compound	symmetry	measured	theory	result
LiFe(SO4)2	P21/c	ordered moment = 4.33 μB (for Fe, 1.85 K, neutron powder diffraction)	DFT (r2SCAN)	maximum magnetic moment on an individual atom 3.97 μ_B; net magnetization 0.00 T; FM stabilisation energy against the most favourable competing order -25 meV per magnetic atom
triclinic P2H4Cl2	No. 2	-	r2SCAN+D4	formation energy from the elements -0.31 eV per atom
hexagonal Be2BCN	No. 194	-	DD-r2SCANH	excess of the smallest direct bandgap over the fundamental bandgap at the DD-r2SCANH level 1.85 eV
trigonal Li4NpZrN4	No. 164	-	DFT (r2SCAN)	magnetic moment per atom 0.30 μB per atom